DFT results

We ran r2SCAN meta-GGA on Ba2PF (No. 166) and found that its volume is 29.0 Å³/atom.

When NaCo3GeO8 (R-3m) is calculated with r2SCAN meta-GGA, the volume is 11.7 Å³/atom.

When Na2PtCuSn2 (Cccm) is calculated with r2SCAN meta-GGA, the volume is 20.4 Å³/atom.

We ran r2SCAN meta-GGA on Zr2CS2 (No. 164) and found that its volume is 19.2 Å³/atom.

When Ti2Co3Si (No. 194) is calculated with r2SCAN meta-GGA, the volume is 12.1 Å³/atom.

When TlPbY15Ni15O56 (C2/m) is calculated with r2SCAN+U, the volume is 10.9 Å³/atom.

When AgIn27As27I (R3) is calculated with HSE06 hybrid DFT, the volume is 28.8 Å³/atom.

We ran r2SCAN+rVV10 on Mg30SiTe32 (No. 8) and found that its volume is 33.4 Å³/atom.

When Hf4ReOs3 (Im-3m) is calculated with BEEF-vdW, the volume is 17.4 Å³/atom.

We ran r2SCANh on CuGa15As15I (No. 8) and found that its volume is 23.0 Å³/atom.

We ran r2SCAN meta-GGA on YbRhGaGe (No. 62) and found that its volume is 17.8 Å³/atom.

When Fe4CoBi2 (No. 140) is calculated with r2SCAN meta-GGA, the volume is 17.3 Å³/atom.

When Y4V3SiO16 (No. 8) is calculated with r2SCAN+U, the volume is 13.1 Å³/atom.

When CuHg2GaTe4 (No. 121) is calculated with r2SCAN+rVV10, the volume is 30.6 Å³/atom.

When Nd2CuInS5 (No. 62) is calculated with r2SCAN meta-GGA, the volume is 20.9 Å³/atom.

We ran r2SCANh on SrCu2Si2 (No. 139) and found that its volume is 17.3 Å³/atom. Experiment gives it a volume of 17.64 Å³/atom (diffraction).